Q: What does HSE give for cubic BiSr3N (space group Pm-3m)?
A: The calculated band-gap energy is 0.92 eV.
In the lab, BiSr3N (Pm-3m) shows a band gap of 0.89 eV (powder, diffuse reflectance).

Q: What does HSEsol give for trigonal Ta2Zn4O9 (space group P-3c1)?
A: The net magnetization is 0.00 Bohr magnetons per atom.

Task: estimate the r²SCAN result for the wurtzite manganese(II) oxide (10-10) surface.
Answer: E_ad (intact H2, r2SCAN) -0.13 eV

Q: What does r²SCAN give for cubic Al2RuMg (space group Fm-3m)?
A: The V/N is 14.7 Å^3/atom.

Task: estimate the r2SCAN+rVV10 result for NaTaW2N4 (space group P63/mmc).
Answer: density 12.38 g/cm^3, cohesive energy E_c 6.58 eV/atom and electronic DOS g(E_F) 0.073 per eV per atom

Task: estimate the r²SCAN result for rhombohedral In3Mg20La6 (space group R-3m).
Answer: density 3.64 g/cm^3 and cohesive energy E_c 2.45 eV/atom

Q: What does r²SCAN give for monoclinic Cu14Pt21Li4 (space group C2/m)?
A: The bulk modulus B is 201 GPa.

Task: estimate the DFT-LDA result for the monoclinic TlCd2HgHf4N2 (001) surface (space group C2/m).
Answer: electron work function 4.65 eV

Task: estimate the r²SCAN result for Ni5Sn12 (space group P4/mmm).
Answer: bulk modulus B 84 GPa

Q: What does HSE give for tetragonal ordered Ge0.2Si0.8 (space group P4_12_12)?
A: The calculated direct gap E_g^dir is 2.33 eV and the calculated band-gap energy (incl. SOC) is 1.84 eV.
When Ge0.2Si0.8 (alloy, amorphous) is measured, the optical gap is 1.62 eV (film, hydrogenated (a-Si1-xGex:H), glow discharge).

Task: estimate the r2SCAN+rVV10 result for monoclinic Nb22Se5S6 (space group C2/m).
Answer: shear modulus of elasticity 62 GPa and E-modulus 156 GPa

Q: What does r²SCAN give for the orthorhombic RhNi4La (131) surface (space group Cmmm)?
A: The electron work function is 3.91 eV.

Task: estimate the r2SCAN+U+rVV10 result for tetragonal Ba8Ti6O21 (space group P4/nmm).
Answer: density 6.01 g/cm^3 and E_compound − E_competing phases 9 meV atom⁻¹

Q: What does HSE give for triclinic Fe4C13O12S4 (space group P-1)?
A: The calculated direct gap E_g^dir is 3.74 eV.

Task: estimate the r²SCAN result for Cu2GaAlSe2S2 (space group C2).
Answer: shear modulus of elasticity 35 GPa and E-modulus 91 GPa

Task: estimate the r²SCAN result for the rhombohedral Mo3Te3I (11-23) surface (space group R-3).
Answer: surface energy γ 0.27 J/m^2